Computed values

Crystal & Space group & Case & Method & Remark & Result & experiment \\
\hline
Al3Ga2P4As & Imm2 & - & MACE-MPA-0 (machine-learned potential) & - & incompressibility 89 GPa & - \\
Sc2Se2Te & R3m & - & PBE+D3(BJ) & - & volume 24.7 A^3/atom & - \\
simple cubic elemental bismuth & - & - & DFT-r2SCAN & - & Poisson's ratio (Voigt–Reuss–Hill average) 0.330 & Bi (R-3m): Poisson's ratio 0.33 (polycrystal, 295 K) \\
Sn3N4 & I-43d & at 15 GPa & PET-OMat-S (machine-learned potential) & - & volume 12.6 A^3/atom & - \\
ZnSnSe2 & P-6m2 & - & HSEsol & - & theoretical VBM–CBM gap 0.60 eV & - \\
6H-zinc monosulfide & - & -4.5% equibiaxial strain in (0001), other strain components zero & Stillinger-Weber (force field) & - & E(ε) − E(0) 80.60 meV atom⁻¹; average of the two in-plane principal stresses (tension taken as positive) -20.25 GPa & - \\
barium metastannate (BaSnO3) & P63/mmc & - & DFT-PBEsol & - & theoretical direct gap Eg,dir 2.603 eV & BaSnO3 (cubic perovskite, Pm-3m): smallest direct gap 3.57 eV (single crystal, 300 K, STEM-EELS) \\
Fe6PtNi & P4/mmm & -1.5% uniaxial strain along [110] & DFT-PBEsol & - & a-axis lattice constant 3.867 angstrom; lattice constant c 6.301 angstrom; density 10.38 g/cm3; mean nearest-neighbour distance 2.468 angstrom; shortest Ni–neighbor distance in the first coordination shell 2.442 angstrom; distance from nickel to the furthest atom in its first coordination sphere 2.442 angstrom & - \\
NbTlCGe & R3m & - & DFT-PBE & - & density 7.305 g/cm3; mean nearest-neighbour distance 2.448 angstrom; a-axis lattice constant 3.341 angstrom; lattice constant c 26.94 angstrom; first-shell ⟨d⟩ at the Tl site 3.039 angstrom & - \\
diantimony trisulfide (Sb2S3) & - & freestanding sheet, under an in-plane biaxial strain of +2.25% & HSE06@PBE & - & theoretical direct gap Eg,dir 1.842 eV & - \\
NbCuO3 & R3c & - & DFT-PBE & - & volume 11.4 A^3/atom & NbCuO3 (C2/m): volume 13.54 Å³/atom (diffraction) \\
trigonal trimagnesium dibismuthide & - & - & DFT-r2SCAN & - & theoretical VBM–CBM gap 0.34 eV & Mg3Bi2 (amorphous): optical gap 0.42 eV (film, annealed at 200 K, 40.4 at.% Bi, optical absorption) \\
In7NP6 & Imm2 & - & DFT-PBEsol & - & formation enthalpy -0.13 eV/atom & - \\
NiZrHf2Si4 & Pm & - & DFT-r2SCAN & - & density 7.900 g/cm3; mean nearest-neighbour distance 2.475 angstrom; a-axis lattice constant 5.104 angstrom; lattice parameter b 3.752 angstrom; lattice constant c 6.901 angstrom; interaxial angle β in the conventional cell 99.94 degrees & - \\
Sn2PbSSe2 & P3m1 & - & vdW-DF-cx & - & c44 49.87 GPa; Poisson's ratio (Voigt–Reuss–Hill average) 0.266; longitudinal acoustic velocity (polycrystalline average) 3.881 km s⁻¹; polycrystalline transverse sound velocity 2.190 km s⁻¹; Debye temperature from elastic wave velocities 241.4 K & - \\
ZnCdO2 & P3m1 & biaxially strained by +1.5% in the (10-10) plane & DFT-r2SCAN & - & volume 14.1 A^3/atom & - \\
PtCoFe2 & Pmm2 & biaxially strained by +1.6% in the (001) plane & EAM (force field) & doubtful: it relaxed to a cell whose proportions differ from the given one's by over 8% & volume 11.8 A^3/atom & - \\
TaMo & Cmmm & +1.6% biaxial strain in the (001) plane & DFT-PBEsol & - & volume 16.6 A^3/atom & - \\
TiHfSr2O6 & P4/mmm & at p = 3 GPa & DFT-PBEsol & doubtful & hole effective mass mh* harmonically averaged over directions 1.215 mₑ & - \\
hafnium(IV) silicate (HfSiO4) & Cmmm & lattice fixed to that of GeSiO4 & DFT-PBE & - & theoretical direct gap Eg,dir 2.000 eV & - \\
AlGaZnO4 & Imma & biaxially strained by +1.2% in the (001) plane & DFT-PBEsol & - & volume 10.0 A^3/atom & - \\
NiCuIrRu & P4mm & - & DFT-PBEsol & - & volume 12.4 A^3/atom & - \\
Cs2InYBr6 & Fm-3m & on the lattice of Cs2NaYBr6 & HSE03 & - & theoretical direct gap Eg,dir 2.535 eV & - \\
strontium titanium trioxide (SrTiO3) & R3m & +2.25% equibiaxial strain in (11-20), other strain components zero & rev-vdW-DF2 & - & average of the two in-plane principal stresses (tension taken as positive) 6.703 GPa & - \\
lead metastannate (PbSnO3) & I4/m & biaxially strained by -1% in the (001) plane & SevenNet-l3i5 (machine-learned potential) & - & volume 17.7 A^3/atom & unstrained PbSnO3 (Fd-3m): volume 15.39 Å³/atom (diffraction) \\
Ge4SSe7 & C2 & +0.5% biaxial strain in the (010) plane & PET-OMat-S+D3(BJ) (machine-learned potential) & doubtful: it relaxed to a cell whose proportions differ from the given one's by over 8% & volume 25.9 A^3/atom & - \\
Sn2CGe & P63mc & +2% equibiaxial strain in (0001), other strain components zero & DFT-r2SCAN & - & density of states N(E) averaged over approximately EF ± 0.2 eV 0.150 states/eV per atom & - \\
CdAu3MnBe3 & R3 & - & DFT-r2SCAN & - & theoretical VBM–CBM gap 0.00 eV & - \\
CrMo3O12 & Pm & +1% uniaxial strain along [010], other dimensions held & rVV10 & - & hole effective mass mh* harmonically averaged over directions 1.889 mₑ; E(ε) − E(0) 0.881 meV atom⁻¹; applied uniaxial stress (σ > 0 for tension) 2.190 GPa & - \\
Li2HCl & P4/mbm & - & PET-OMAD-S (machine-learned potential) & - & volume 13.5 A^3/atom & - \\
GaAlN2 & P3m1 & -3% equibiaxial strain in (11-20), other strain components zero & r2SCAN+rVV10 & - & E(ε) − E(0) 31.91 meV atom⁻¹; average of the two in-plane principal stresses (tension taken as positive) -16.59 GPa & - \\
trigonal elemental selenium & P3121 & - & r2SCAN+D3(BJ) & - & G_VRH 10.91 GPa; VRH Young's modulus 27.54 GPa; structural energy difference relative to the P3221 form -0.01 meV atom⁻¹; Poisson's ratio (Voigt–Reuss–Hill average) 0.263 & shear modulus 6.46 GPa (gray), Young's modulus 23.4 GPa (trigonal, isotropic value calculated from elastic data), Poisson's ratio 0.27 \\